Computed values

crystal	symmetry	system	method	remark	result	experimental value
La2RuZn3	R-3m, no. 166	neutral Ru monovacancy, 24-atom supercell, elemental reference states	BEEF-vdW	doubtful: it includes the strain energy of another functional's geometry	defect formation enthalpy ΔH_f 1.13 eV	-
Li2TeI6	-	Se atom occupying a Te lattice site in a sheet, substitution level 1/7	HISS	-	CBM depth below vacuum 4.37 eV	-
SrHI	P4/nmm, no. 129	Br atom occupying an I lattice site, x_Br = 12.5%	HSE06+D3	-	a-axis lattice constant 4.245 angstrom; c 8.796 angstrom; average distance from the dopant site to its 8 nearest neighbors 3.267 angstrom; volume change per atom -1.864 %	-
V3C2	R-3c	(0001) surface, 9.1 Å film	DFT-r2SCAN	-	calculated energy band gap 0.00 eV	-
BaFeRhAs2	I-4m2, no. 119	(100) surface plane, 7.9 Å slab	DFT-r2SCAN	-	E_surf 0.69 J/m^2	-
Cd5S3SeTe	Imm2, no. 44	(010) surface plane, 6.4 Å slab	DFT (LDA)	doubtful: it includes the strain energy of another functional's geometry	E_surf 0.47 J/m^2	-
Au2Ag3	Fdd2, no. 43	-	DFT-HSE06	-	mean density of states in a window of roughly ±0.2 eV centred on E_F 0.237 states/eV per atom	-
ordered GeS0.5Se0.5	P3m1, no. 156	Bi atom occupying a Se lattice site, substitution level 1/9	vdW-DF-C09	-	mean density of states in a window of roughly ±0.4 eV centred on E_F 0.140 states/eV per atom	-
TaNbC2	I41/amd	-	vdW-DF	-	calculated energy band gap 0.00 eV	-
L21 ScAu2Al	-	(110) surface plane, 11.5 Å slab	r²SCAN+D3(BJ)	-	electron work function 4.02 eV	-
ordered Ba0.5Sr0.5Te	P4/mmm, no. 123	neutral Sr on the Ba site, 32-atom supercell, elemental reference states	TM	doubtful: it includes the strain energy of another functional's geometry	defect formation enthalpy ΔH_f 0.13 eV	-
LaCuO3	Pbcm, no. 57	(010) surface plane, 6.3 Å slab	DFT-r2SCAN	-	E_surf 1.05 J/m^2	-
HfTa2TiSe8	Cm, no. 8	-	HSE06+D3(BJ)	-	mean density of states in a window of roughly ±0.4 eV centred on E_F 0.309 states/eV per atom	-
Pt2NiAl4	R-3m	-	SevenNet-0 (machine-learned potential)	without LO-TO splitting	top zone-centre optical mode 273 1/cm	-
TiPd6Bi	P4/mmm, no. 123	-	v2-sregTM	-	mean density of states in a window of roughly ±0.4 eV centred on E_F 0.525 states/eV per atom	-
SiCO4	P1	-	WC	doubtful: it includes the strain energy of another functional's geometry	formation enthalpy -1.81 eV atom⁻¹	-
Sn3Ge4Si5	Pm	Pb substituting for Si (site 3 of 5), 1 in 10	r²SCAN+rVV10	-	calculated E_LUMO − E_HOMO 0.062 eV	-
Ba2MgS2I2	I4/mmm, no. 139	Te atom occupying an I lattice site, substitution level 1/18	DFT-PBEsol	-	calculated widest band gap in the vicinity of the Fermi level 2.311 eV; calculated E_LUMO − E_HOMO 0.000 eV	-
Ni4ZnO8	R-3m, no. 166	Ir atom occupying a Ni lattice site (site 1 of 2), substitution level 1/8	r²SCAN-L	not the ground state; doubtful: it includes the strain energy of another functional's geometry	energy of substitution 0.98 eV	-
In6Se3S2	C2/m, no. 12	neutral Se monovacancy (6-fold site), 33-atom supercell	MS-PBEl	-	mean density of states in a window of roughly ±0.4 eV centred on E_F 0.316 states/eV per atom	-
MgAg2GeO4	I-4, no. 82	(100) surface plane, 5.0 Å slab	DFT-HSE06	-	CBM depth below vacuum 3.94 eV	-
Ti2GaC MAX phase	-	-	AM05	-	mean density of states in a window of roughly ±0.4 eV centred on E_F 0.392 states/eV per atom	-
Ca4Ag2ZnGa	R-3m, no. 166	Cd atom occupying an Ag lattice site, substitution level 1/8	DFT-r2SCAN	-	a-axis lattice constant 5.194 angstrom; c 25.56 angstrom; average distance from the dopant site to its 8 nearest neighbors 3.228 angstrom; volume change per atom 0.637 %	-
MnFe2Co2	P3m1, no. 156	Ga atom occupying a Fe lattice site (next to 9 Fe and 3 Mn), x_Ga = 25%	HISS	-	mean density of states in a window of roughly ±0.4 eV centred on E_F 0.314 states/eV per atom; spin polarization near the Fermi level -34.49 %; total magnetic moment per cell 25.69 μ_B; largest single-site spin moment (m_max) 4.253 μ_B	-
WMoSe3Te	Pmm2, no. 25	neutral native Se interstitial, 24-atom supercell, elemental reference states	rVV10	doubtful: the cells may differ in a second way, such as a distortion that only some of them made, so their differences needn't come from the stated change	defect formation enthalpy ΔH_f 2.84 eV	-
AgInSe2	P21, no. 4	-	HSE12s	-	calculated energy band gap 0.72 eV	AgInSe2 (I-42d): band gap = 1.24 eV (single crystal, 80 K, optical absorption edge)
Ta6FeGa2	P-62m, no. 189	-	LAK	doubtful: it includes the strain energy of another functional's geometry	formation enthalpy -0.12 eV atom⁻¹	-
Sc2Zr2Ag	I4/mmm	(110) surface, 4.5 Å film	DFT-r2SCAN	-	E_surf 1.25 J/m^2	-
fergusonite YNbO4	-	Hf atom occupying a Nb lattice site, substitution level 1/4	DFT-r2SCAN	doubtful	energy of substitution 0.92 eV	-
SrAsH	P21/m, no. 11	(110) surface plane, 6.3 Å slab	BEEF-vdW	-	E_vac − E_VBM 3.95 eV	-
MoNiB2	P21/m, no. 11	-	MACE-MPA-0 (machine-learned potential)	-	formation enthalpy -0.35 eV atom⁻¹	-
Ni3AlAg2Cu9	Cm, no. 8	-	DFT-PBEsol	-	total magnetic moment per atom 0.01 Bohr magnetons per atom	-